First-principles data

YLu (space group P-3m1), 4 + 4 superlattice; MACE-MPA-0 (machine-learned potential); ΔEf: 0.0 eV atom⁻¹
Mn2FeIr2CoAl2 (space group P-4m2); LDA (remark: doubtful: it includes the strain energy of another functional's geometry); ΔEf: -0.3 eV atom⁻¹
Hf2InN (space group R-3m); r2SCAN; ΔEf: -1.1 eV atom⁻¹
Pd2AgHg (space group P4/mmm); LDA (remark: doubtful: it includes the strain energy of another functional's geometry); ΔEf: -0.1 eV atom⁻¹
VMnCr (space group Cmmm), 1 + 1 superlattice; PET-OMat-S (machine-learned potential); ΔEf: -0.1 eV atom⁻¹
Co2Ni3Pt3Al4 (space group Pc), 2 + 2 superlattice; PBEsol; ΔEf: -0.5 eV atom⁻¹
Zr2PtCo3Si2Ge2 (space group Pm), 2 + 2 superlattice; r2SCAN; ΔEf: -0.6 eV atom⁻¹
Pt2CuIn (space group I4/mmm); TPSS (remark: doubtful: it includes the strain energy of another functional's geometry); ΔEf: -0.4 eV atom⁻¹
KInSb (space group C2/m); LDA (remark: doubtful: it includes the strain energy of another functional's geometry); ΔEf: -0.4 eV atom⁻¹
hexagonal CsCdBr3; PBEsol; ΔEf: -1.4 eV atom⁻¹ [experimental value: formation enthalpy -1.54 eV/atom (powder, 298.1 K, solution calorimetry)]
α-SnS (space group Pnma); rev-vdW-DF2; ΔEf: -0.6 eV atom⁻¹ [experimental value: formation enthalpy -100 kJ/mol (298 K)]
RhPtAg (space group P2/c), 2 + 2 superlattice; PBEsol; ΔEf: 0.1 eV atom⁻¹
Pt3PdCoNiGe6 (space group Pm); HSE06; ΔEf: -0.3 eV atom⁻¹
Hf2Ru (space group P4/mmm); r2SCAN; ΔEf: -0.6 eV atom⁻¹
CsSrSb (space group P4/nmm); WC (remark: doubtful: it includes the strain energy of another functional's geometry); ΔEf: -0.8 eV atom⁻¹
Ir2GaGe (space group Pmc2_1), 1 + 1 superlattice; LAK (remark: doubtful: it includes the strain energy of another functional's geometry); ΔEf: -0.4 eV atom⁻¹
SrNiRuGe2 (space group I-4m2); SevenNet-0 (machine-learned potential); ΔEf: -0.6 eV atom⁻¹
Nb5Ag (space group Cmmm); PBEsol; ΔEf: 0.1 eV atom⁻¹
ReGaSi (space group P4/nmm); BLYP; ΔEf: 0.0 eV atom⁻¹
Y3Ru2Cd (space group P4/mmm); WC (remark: doubtful: it includes the strain energy of another functional's geometry); ΔEf: -0.4 eV atom⁻¹
RhSi (space group Pnma); RPA@r²SCAN; ΔEf: -0.8 eV atom⁻¹ [experimental value: RhSi (P213): formation enthalpy -122.17 kJ/mol]
TaTiSi2 (space group P2_1/m), 4 + 4 superlattice; r2SCAN; ΔEf: -0.6 eV atom⁻¹
Ca2AgN (space group Cmcm); PBEsol; ΔEf: -0.7 eV atom⁻¹
Zr2CuP2 (space group P63/mmc); HSE06; ΔEf: -1.2 eV atom⁻¹